{"compound": "Ga₂Al₃P₃As₂", "space_group": "No. 44", "method": "GGA-PBEsol", "ε_s": 11.9}
{"compound": "LiIn₂SbTe₂", "space_group": "No. 119", "method": "HSE", "average volume per atom [A^3/atom]": 33.8}
{"compound": "Sr₂La₄Pd₃Pt₃", "space_group": "No. 139", "method": "r2SCAN+SOC", "density of states N(E) averaged over approximately E_F ± 0.4 eV [states/eV per atom]": 0.536}
{"compound": "Cu₄As", "space_group": "No. 87", "system": "+2.4% [110] uniaxial strain, lateral dimensions fixed", "method": "PET-OMAD-S (machine-learned potential)", "remark": "without LO-TO splitting", "highest-frequency Γ mode without LO–TO splitting [cm⁻¹]": 189}
{"compound": "TiNbZn₂", "space_group": "No. 123", "method": "OFR2", "average volume per atom [A^3/atom]": 15.2}
{"compound": "Zn₄Si", "space_group": "No. 229", "method": "r²SCAN", "density of states N(E) averaged over approximately E_F ± 0.2 eV [states/eV per atom]": 0.292}
{"compound": "BaO", "space_group": "No. 216", "method": "PET-OMAD-S (machine-learned potential)", "average volume per atom [A^3/atom]": 25.7}
{"compound": "ScPtPdZn", "space_group": "No. 119", "method": "r²SCAN", "average volume per atom [A^3/atom]": 15.6}
{"compound": "Nb₃V₂CN₄", "space_group": "No. 156", "method": "PET-OMat-S (machine-learned potential)", "remark": "without LO-TO splitting", "highest-frequency Γ mode without LO–TO splitting [cm⁻¹]": 700}
{"compound": "CsRhSe₂", "space_group": "No. 166", "method": "GGA-PBEsol", "compression modulus [GPa]": 59}
{"compound": "SrCdAgSn₂", "space_group": "No. 119", "method": "WC", "formation energy per atom [eV/atom]": -0.40}
{"compound": "Mn₂B₂Si", "space_group": "No. 65", "system": "-2.4% (001) biaxial strain, out-of-plane dimension fixed", "method": "PET-OMat-S (machine-learned potential)", "lowest Γ-point phonon frequency excluding acoustic modes (imaginary reported as negative) [cm⁻¹]": 226.0}
{"compound": "Al₄PN₂Sb", "space_group": "No. 115", "method": "r2SCAN+SOC", "average volume per atom [A^3/atom]": 16.1}
{"compound": "B1 MgSe", "system": "+2.4% [001] uniaxial strain", "method": "GGA-PBEsol", "elastic strain energy [meV atom⁻¹]": 3.676, "σ_uniaxial (tensile > 0) [GPa]": 2.376}
{"compound": "CdLa₃Y₂", "space_group": "No. 123", "method": "GGA-PBEsol", "average volume per atom [A^3/atom]": 31.7}
{"compound": "La₃YSc₄S₁₂", "space_group": "No. 6", "method": "rSCAN", "remark": "doubtful: it includes the strain energy of another functional's geometry", "formation energy per atom [eV/atom]": -2.38}
{"compound": "wurtzite MnO", "space_group": "P63mc", "method": "r²SCAN", "remark": "not the ground state", "lowest Γ-point phonon frequency excluding acoustic modes (imaginary reported as negative) [cm⁻¹]": 98.44}
{"compound": "PtPdAg4", "space_group": "Pmmm", "method": "GGA-PBEsol", "compression modulus [GPa]": 155}
{"compound": "MgPt5", "space_group": "Cmmm", "system": "-0.75% uniaxial strain along [100]", "method": "EAM (force field)", "average volume per atom [A^3/atom]": 15.4}
{"compound": "zinc blende HgTe", "system": "-1% [111] uniaxial strain", "method": "r²SCAN", "theoretical band gap E_g [eV]": 0.00, "expt.": "unstrained HgTe (zincblende, F-43m): band gap 0.0 eV (298 K, zero-gap, direct)"}
{"compound": "YInSe3", "space_group": "Pnma", "method": "DFT-LDA", "m_h* (harmonic average over directions) [m0]": 0.343}
{"compound": "Cu₂SiSe₃", "space_group": "No. 36", "method": "PET-OMAD-S (machine-learned potential)", "average volume per atom [A^3/atom]": 20.3}
{"compound": "Sc₂TiCu₃", "space_group": "No. 65", "system": "lattice parameters set to Sc₂TiPd₃ values", "method": "HSE03", "net spin moment [μB/atom]": 0.33}
{"compound": "Mg₃NSb", "space_group": "No. 221", "system": "at 5 GPa", "method": "DD-r2SCANH", "theoretical band gap E_g [eV]": 1.66, "expt.": "Mg3NSb (Pm-3m): smallest direct gap 1.3 eV (film, 295 K, optical absorption onset)"}
{"compound": "BaSnZnSb₂", "space_group": "No. 36", "method": "HSE", "formation energy per atom [eV/atom]": -0.53}
{"compound": "1T-NbS2", "space_group": "P-3m1", "method": "r2SCAN+D3(BJ)", "density of states N(E) averaged over approximately E_F ± 0.4 eV [states/eV per atom]": 0.515}
{"compound": "LaScAs", "space_group": "P4/nmm", "method": "GGA-PBEsol", "lowest Γ-point phonon frequency excluding acoustic modes (imaginary reported as negative) [cm⁻¹]": 78.93, "300 K lattice-scattering resistivity in the basal plane [micro-ohm cm]": 47.87, "phonon-limited resistivity along the c axis at 300 K [micro-ohm cm]": 103.5, "electron-phonon coupling parameter": 0.434, "electron mean free path at 300 K [nm]": 2.874}
{"compound": "orthorhombic BaSi₂", "space_group": "No. 62", "system": "-3% [010] uniaxial strain, lateral dimensions fixed", "method": "r²SCAN", "remark": "without LO-TO splitting", "highest-frequency Γ mode without LO–TO splitting [cm⁻¹]": 512, "expt.": "BaSi2 (orthorhombic, Pnma): highest zone-centre phonon 486 cm⁻¹ (film, Raman microscopy)"}
{"compound": "BaCoIrAs₂", "space_group": "No. 22", "method": "GGA-PBEsol", "remark": "doubtful: it relaxed to a cell whose proportions differ from the given one's by over 8%", "density of states N(E) averaged over approximately E_F ± 0.4 eV [states/eV per atom]": 0.639, "highest phonon frequency at q = 0 for the cell used in the calculation [cm⁻¹]": 268.8, "mixing enthalpy with respect to I4/mmm BaIr₂As₂ and I4/mmm BaCo₂As₂ [meV atom⁻¹]": 15.20}
{"compound": "Al₃PAs₂", "space_group": "No. 156", "system": "+2% [1-100] uniaxial strain", "method": "DSH", "theoretical band gap E_g [eV]": 2.12}
{"compound": "CoPS", "space_group": "No. 198", "method": "HSE", "average volume per atom [A^3/atom]": 13.0}
{"compound": "BaZrS3", "space_group": "R-3c", "method": "MS1", "remark": "doubtful", "m_h* (harmonic average over directions) [m0]": 0.396}